DFT results

- Ir2ZnGa [P4/mmm]: DFT (LDA) lowest optical phonon frequency at Γ (imaginary shown as negative) 95.77 cm-1
- In2GaTe3 [P-3m1], +2% biaxial strain in the (0001) plane: MN12-SX electronic DOS in a window of about ±0.2 eV centered on the Fermi energy 0.456 states/eV per atom
- Ca2Au [I4/mmm]: DFT (r2SCAN) formation energy from the elements -0.6 eV per atom
- Hf2TaC2 [R-3m]: optB88-vdW mean atomic volume 14 Å³/atom
- LiLuPdSn [F-43m]: SG4 bulk modulus K 97 GPa
- K2NiF4-type Ca2SiO4 [I4/mmm]: hybrid DFT (HSE06) unit-cell parameter a 3.569 angstrom, cell parameter along the c axis 11.65 angstrom, crystal density 3.855 g cm⁻³, average nearest-neighbor distance 1.943 angstrom [experimental value: a = 3.564, c = 11.66 Å (powder); Ca2SiO4 (larnite, β, P21/c): density 3.338 g/cm³ (298 K, X-ray diffraction)]
- BaRh2Cu3 [P6/mmm]: MVS electronic DOS in a window of about ±0.2 eV centered on the Fermi energy 0.710 states/eV per atom
- Mg2SiS4 [Fd-3m]: DFT (r2SCAN) static relative permittivity 11
- Zn3MoO6 [R3]: DFT (r2SCAN) (remark: without LO-TO splitting) highest-frequency Γ mode without LO–TO splitting 802 cm-1
- MnCo4Ga3 [R-3m], -1.2% equibiaxial strain in (0001): PBEsol+DMFT largest screened d-shell local moment in the paramagnetic phase 3.364 μ_B, instantaneous d-shell moment (maximum over sites) 3.557 μ_B
- L12 TiIr3, under 5 GPa pressure: PBEsol+DMFT largest screened d-shell local moment in the paramagnetic phase 0.039 μ_B, instantaneous d-shell moment (maximum over sites) 1.567 μ_B, mass enhancement m*/m 1.015
- CsKNa2Te2 [P4mm]: DFT-PBEsol mean atomic volume 37 Å³/atom
- Si3Ge2Sn [I-4m2], +2.4% uniaxial strain along [001]: DFT (r2SCAN) mean atomic volume 23 Å³/atom
- Nb5Ag [Cmmm], on the lattice of Nb5Cu: hybrid DFT (HSE06) electronic DOS in a window of about ±0.2 eV centered on the Fermi energy 0.713 states/eV per atom
- Cu2Se (copper(I) selenide) [P43212]: PBEsol+U theoretical energy gap 0.6 eV [experimental value: Cu2Se (α, Fm-3m): band gap 1.25 eV]
- InGaF6 [R-3]: RS-DDH+SOC theoretical energy gap 9.8 eV
- Zn3HgS3Te [Pmm2]: DFT-PBEsol formation energy from the elements -0.6 eV per atom
- Pb3ZrTi2O9 [P4mm]: r²SCAN+rVV10 (remark: doubtful: it relaxed to a cell whose proportions differ from the given one's by over 8%) theoretical energy gap 2.0 eV
- CdPbAs2 [I-42d]: DFT (r2SCAN) (remark: without LO-TO splitting) highest-frequency Γ mode without LO–TO splitting 199 cm-1
- Mg2Mn2SiGe [Imma]: SevenNet-0 (machine-learned potential) (remark: not the ground state) bulk modulus K 65 GPa
- NaLiSrSiO4 [I-4], -3% equibiaxial strain in (001): DFT (r2SCAN) energy relative to the unstrained structure 10.32 meV per atom, mean biaxial stress (tension positive) -4.481 GPa
- BaSrMg [F-43m]: DFT-PBEsol elastic stiffness c44 2.58 GPa, ħω_p (directional average) 2.454 eV, bulk resistivity × MFP, directional mean 22.36 10⁻¹⁶ Ω m², polycrystalline Poisson's ratio ν (Hill average) 0.373, speed of sound (longitudinal, polycrystalline) 2.508 km/s, aggregate shear-wave velocity VS 1.127 km/s
- CsRb2MgBr5 [Immm]: DFT (LDA) formation energy from the elements -2.0 eV per atom
- NbIr3 [Pm-3m], +1.5% equibiaxial strain in (001): SCAN mean atomic volume 15 Å³/atom [experimental value: unstrained NbIr3 (Pm-3m): volume 14.75 Å³/atom (diffraction)]